According to DFT-HSE06, Gd3Te4 [I-43d] has a theoretical energy gap of 0.00 eV. According to r²SCAN+rVV10, ScZr3O [Pm-3m] has a magnetic moment per atom of 0.00 μB per atom. Experimentally, Ca2Ge (P63mc) has a volume of 31.39 Å³/atom (diffraction). At the DFT-r2SCAN level, orthorhombic dicalcium germanide shows a mean atomic volume of 27.8 Å³/atom. According to DFT-r2SCAN, interstitial Be (Be_{i}) in Ni3B (trinickel boride) [Pnma] has a change in total magnetic moment of the cell on adding one Be atom of 0.00 μ_B. At the DFT-r2SCAN level, Mg4VO5 [I4/m] shows a mean atomic volume of 9.5 Å³/atom. At the RPBE level, AgGeAsSe(01-18) surface [R3m] shows a surface energy per unit area of 0.16 J/m2. According to DFT-r2SCAN, MnCo6Al5 [Cmmm] has a mean E_vac for a set of vacancies of 1.55 eV. At the DFT-r2SCAN level, NbW4 [I4/m] shows a shear modulus of 133 GPa and an E-modulus of 346 GPa. At the DFT-r2SCAN level, interstitial He (He_{i}) in rock-salt yttrium bismuthide shows a change in total magnetic moment of the cell on adding one He atom of 0.00 μ_B. In experiments on Li2ZnSnS4 (Pc), the band gap is 2.87 eV (powder, diffuse reflectance). At the G0W0 with the Bethe-Salpeter equation (from r²SCAN) level, Li2ZnSnS4 [Pc] shows a theoretical optical band gap (G0W0-BSE) of 3.77 eV, a lowest direct exciton energy (G0W0+BSE) of 3.77 eV and a theoretical exciton binding energy included in the optical gap of 0.26 eV. At the DFT-r2SCAN level, PdTl(11-20) surface [P63/mmc] shows an adsorption energy of the undissociated H2O molecule with the r²SCAN meta-GGA of -0.40 eV. At the r²SCAN+rVV10 level, Cs2K5Au3 [Cmc21] shows an incompressibility of 9 GPa.